DFT results

compound	space group	case	theory	remark	result	expt.
MgSiNSb	P3m1	+1% uniaxial strain along [0001]	RPBE	-	lowest optical phonon at the zone centre (negative if imaginary) 116.5 cm⁻¹	-
InSn	P6_3/mmc	+0.5% biaxial strain in the (11-20) plane	DFT-PBEsol	without LO-TO splitting	top optical phonon 126 cm-1	-
Pb2SSe	R-3m	-	HSE06@PBE	-	theoretical band gap 0.6 eV	PbS0.5Se0.5 (alloy, Fm-3m): band gap = 0.33 eV (300 K)
HgSnCO	R3m	+3.6% shear strain between [1-100] and [0001]	MACE-MPA-0 (machine-learned potential)	-	energy relative to the unstrained cell 2.163 meV/atom; shear stress 1.120 GPa	-
MnSbO3	R3m	-2% biaxial strain in the (0001) plane	DFT-PBEsol	-	strain normal to the (0001) plane 1.503 %	-
AgCuCl2	R-3m	at 16 GPa	DFT-PBEsol	-	change in volume -15.80 %	-
germanium monosulfide	R3m	-1.5% biaxial strain in the (0001) plane	DFT-PBEsol	-	volume 19 Å³/atom	unstrained GeS (Pnma): volume = 20.48 Å³/atom (diffraction)
TiTaAl2	Cmmm	-	DFT (LDA)	-	volume 16 Å³/atom	-
Rb2Co3CrF12	C2/m	-	DFT (r2SCAN)	-	largest spin moment on one atom 3.060 μB	-
PbTi2SnO6	P4/mmm	at 4.5 GPa	DFT-PBEsol	-	lattice constant a 3.881 Å; lattice constant c 7.761 Å; density 7.352 g/cm³; mean distance to the nearest neighbour 2.098 Å; shortest distance from Pb to its first shell of neighbours 2.744 Å; longest distance from Pb to its first shell of neighbours 2.757 Å	-
BST50	Pm	+2.4% biaxial strain in the (100) plane	DFT-PBEsol	doubtful	hole mass (harmonic mean over directions) 1.230 m_e	-
Sn2ZnO3	-	sheet, +2% biaxial strain in its plane	PET-OMAD-S (machine-learned potential)	without LO-TO splitting	top optical phonon 507 cm-1	-
CsNaHI	P4mm	-	SevenNet-l3i5+D3(BJ) (machine-learned potential)	-	energy of formation -0.9 eV/atom	-
TiHf2NbSe8	Cmm2	-	DFT (LDA)	doubtful: it includes the strain energy of another functional's geometry	energy of formation -1.0 eV/atom	-
AuGaS2	C2/m	-	DFT-PBE	-	lattice constant a 6.401 Å; lattice constant b 3.628 Å; lattice constant c 7.091 Å; density 7.445 g/cm³; mean distance to the nearest neighbour 2.513 Å; β of the conventional cell 116.4 °	-
titania	Fd-3m	-2.4% biaxial strain in the (001) plane	DFT-PBEsol	-	density 1.849 g/cm³; mean distance to the nearest neighbour 1.801 Å; shortest distance from O to its first shell of neighbours 1.801 Å; longest distance from O to its first shell of neighbours 1.801 Å; strain normal to the (001) plane 3.701 %	unstrained TiO2 (tetragonal): density = 4.25 g/cm³ (theoretical (fully dense))